r²SCAN predicts that MoAlB4 [Immm] has a volume of 8.6 Å³ per atom.

r2SCAN+rVV10 predicts that triclinic C18H34N4NiO14 [P-1] has a volume of 8.6 Å³ per atom.

r2SCAN+U gives orthorhombic CoP3O9 [Pccn] a volume of 12.5 Å³ per atom.

r²SCAN gives tetragonal ScNb2 [I4/mmm] a volume of 20.1 Å³ per atom.

r2SCAN+rVV10 gives tetragonal LiNd5Se8 [I-4] a volume of 24.9 Å³ per atom.

r²SCAN predicts that monoclinic Y2Mo4Cu3C3 [C2/c] has a volume of 14.1 Å³ per atom.

r²SCAN predicts that hexagonal Na5Pu3O12 [P-62m] has a volume of 13.6 Å³ per atom.

r2SCAN+U gives triclinic Cs2Li2FeO4 [P-1] a volume of 16.5 Å³ per atom.

r²SCAN predicts that trigonal RbAgRuF6 [P312] has a volume of 19.1 Å³ per atom.

r2SCAN+rVV10 gives monoclinic C4H12CuN2O4 [P21/c] a volume of 8.0 Å³ per atom. Measurements on it find a volume of 8.71 Å³/atom (295 K, diffraction).

r2SCAN+rVV10 predicts that LaY2ScSe6 [R3] has a volume of 28.5 Å³ per atom.

r²SCAN predicts that K2SnF4 [Fdd2] has a volume of 20.4 Å³ per atom.

r2SCAN+rVV10 gives HgNiPaSe3 [P-1] a volume of 28.1 Å³ per atom.

r²SCAN predicts that tetragonal Sr2Ir3AgGe4 [P-4m2] has a volume of 19.4 Å³ per atom.

r²SCAN predicts that tetragonal TiVMo6 [P4/mmm] has a volume of 15.3 Å³ per atom.

r²SCAN predicts that W5Mo4Cr [P4/mmm] has a volume of 15.4 Å³ per atom.